Q: What does HSEsol give for Li replacing Pd (4-fold site) in ScPd₇Ga₂ in No. 139 (7.14% Li doping)?
A: The average DOS within approximately ±0.4 eV of the Fermi level is 0.203 states/eV per atom.

Q: What does DFT (PBEsol) give for the neutral Ti vacancy in TiCr₂Mn in No. 216 (32-atom simulation cell, with respect to the elemental phases)?
A: The E_form is 3.79 eV.

Q: What does DFT (r2SCAN) give for a neutral Ta vacancy in TaNbWMo in F-43m (32-atom cell)?
A: The average DOS within approximately ±0.4 eV of the Fermi level is 0.734 states/eV per atom.

Q: What does DFT (PBEsol) give for KInSbH in No. 160?
A: The lowest ω_opt(Γ) (< 0 if imaginary) is 76.13 cm-1.

Q: What does PBE0@PBE give for the neutral O vacancy (next to 2 Mg and 2 Zn) in MgZn₂O₃ in No. 119 (30-site supercell)?
A: The theoretical largest gap near E_F is 3.677 eV and the theoretical gap between the highest occupied and lowest unoccupied levels is 3.677 eV.
When MgZn2O3 (alloy, P63mc) is measured, the band gap is 3.99 eV (film, optical transmission).

Task: estimate the PET-OMAD-S (machine-learned potential) result for a neutral S vacancy (site 2 of 4) in MgCd5S4Te2 in P3m1 (36-atom cell, from the pure elements).
Answer: E_form 2.83 eV

Task: estimate the optB88-vdW result for MgHfZn₁₁ in No. 2.
Answer: average DOS within approximately ±0.4 eV of the Fermi level 0.225 states/eV per atom

Q: What does HSEsol+SOC give for the Ti₂MoAl (110) surface in No. 123 (thickness t = 9.1 Å)?
A: The WF is 4.77 eV.